With r²SCAN+rVV10, we obtain for Tl2Y2SnS5 (R3m, #160) (gap: HSE06, wavelength: 589, thickness: 500) a calculated Kane energy parameter of the lowest vertical band-to-band transition of 0.43 eV.
With DFT-HSE06, we obtain for NiCrO(AsO4) (C2/c) a calculated Eg^dir of 3.45 eV and a crystal density of 4.82 g/cc.
Calculations on TiCrAs2 (P-3m1, #164) with DFT-PBEsol yield a cell volume per atom of 16.2 A^3/atom.
With DFT-PBE, we obtain for CsIr2O6 (Fd-3m) a calculated E_gap of 0.00 eV.
Calculations on Y2MnCrO6 (P21/c, #14) with r²SCAN+U yield a net magnetization of 0.00 μ_B/atom.
With DFT-r2SCAN, we obtain for RbFeSe2 (I-4m2, #119) an E_form of -0.85 eV/atom.
Calculations on KAlS2 (I-4, #82) with r²SCAN+rVV10 yield a cell volume per atom of 24.4 A^3/atom.
Calculations on AlCrO2 (R-3m, #166) with DFT-r2SCAN yield an E_form of -2.43 eV/atom.
Calculations on PdV2Br6 (P-31m, #162) with r²SCAN+U+rVV10 yield an area-normalized exfoliation energy of 14.1 meV/Å².
With DFT-r2SCAN, we obtain for CoAl2 (Fd-3m, #227) a net magnetization of 0.00 μ_B/atom.
With HSEsol, we obtain for RbCaAgTe2 (I-4m2, #119) a calculated E_gap of 2.27 eV.
With DFT-HSE06, we obtain for CuTiF6 (P-1, #2) a calculated Eg^dir of 4.59 eV.
Calculations on KPbBrF2 (I4mm, #107) with r²SCAN+rVV10 yield a cell volume per atom of 21.9 A^3/atom.
Calculations on Ba2FeO4 (Cmce, #64) with r²SCAN+U yield a decomposition energy ΔEd (compound minus competing phases) of -39 meV atom⁻¹.
Calculations on (NH4)2S4 (C2) with DD-RSH-CAM yield a calculated bandgap difference (lowest direct − fundamental, DD-RSH-CAM) of 0.02 eV.
Calculations on Na2Li4S3 (I4/mmm, #139) with r²SCAN+rVV10 yield an E_form of -1.44 eV/atom.
With r²SCAN+rVV10, we obtain for BaP3 (C2/m, #12) a net magnetization of 0.00 μ_B/atom.
Calculations on Er11Au3 (Pnma, #62) with DFT-r2SCAN yield a cell volume per atom of 28.2 A^3/atom.
Calculations on CuNiBr4 (Pc, #7) with r²SCAN+U+rVV10 yield a largest altermagnetic splitting between spin-up and spin-down bands of 0.23 eV, a mean altermagnetic band splitting of 0.052 eV and an E(lowest non-altermagnetic order) − E(lowest altermagnetic order) of 1.6 meV per magnetic atom.
Calculations on Mn6FeCo3 (P4/nmm, #129) with DFT-r2SCAN yield a net magnetization of 0.00 μ_B/atom.
In experiments on Ca3Al (amorphous), the density is 1.8 g/cm³. With DFT-r2SCAN, we obtain for Ca3Al (Fm-3m, #225) a crystal density of 1.96 g/cc, a decomposition energy ΔEd (compound minus competing phases) of 115 meV atom⁻¹, a cohesion energy of 2.51 eV/atom and an electronic density of states at the Fermi level N(EF) of 0.79 per eV per atom.
Calculations on V2N (Pnnm, #58) (double counting: fixed, kelvin: 600) with PBEsol+DMFT at 600 K with a fixed double counting, paramagnetic yield a gap in the paramagnetic DMFT spectral function of 0.0 eV, a DMFT mass enhancement of 1.3, a Sommerfeld coefficient γ per formula unit from DMFT of 5.7 mJ/(mol K²), a largest screened local moment along one axis from paramagnetic DMFT of 0.1 μ_B and a largest equal-time local moment along one axis in DMFT of 1.80 μ_B.
Calculations on YCoO3 (Pnma, #62) with derived from a Pourbaix diagram (r²SCAN+U, with tabulated energies of ions and oxides) yield a max. ΔG_pbx per Co atom (pH 14, 0.6 to 1.5 V) of 0.50 eV.
Calculations on KTaF6 (Fm-3m, #225) with PBE0 yield a calculated Eg^dir of 9.63 eV and a crystal density of 2.89 g/cc.
Calculations on Na2FePtO4(OH) (C2/m, #12) with r²SCAN+U yield a cell volume per atom of 10.8 A^3/atom.
With r²SCAN+U (U by linear response), we obtain for K2CuMnF6 (Cmc21, #36) (element: Cu) a r2SCAN+U band gap (own U, no V) of 3.20 eV.
Calculations on LaCd2 (P6/mmm, #191) with DFT-r2SCAN yield a net magnetization of 0.10 μ_B/atom.
With DFT-r2SCAN, we obtain for Th2PtSi3 (P6/mmm, #191) a cell volume per atom of 21.0 A^3/atom.
Experimentally, BiF3 (Fm-3m) has a volume of 12.10 Å³/atom (295 K, diffraction). Calculations on BiF3 (Ama2, #40) with DFT-r2SCAN yield a cell volume per atom of 14.0 A^3/atom.
Calculations on double perovskite Sr2CaUO6 with DFT-r2SCAN yield a crystal density of 5.98 g/cc, a decomposition energy ΔEd (compound minus competing phases) of -18 meV atom⁻¹ and a cohesion energy of 6.21 eV/atom.
Calculations on Li3Tl2 (R-3m, #166) with the RPA on formation and cohesion (on PBEsol's orbitals) yield a ΔEf^RPA of -0.24 eV/atom and an atomisation energy per atom within the random phase approximation (RPA) of 1.97 eV/atom.
With r²SCAN+rVV10, we obtain for K6Mg5(CO3)8 (R-3, #148) a bulk modulus B of 78 GPa.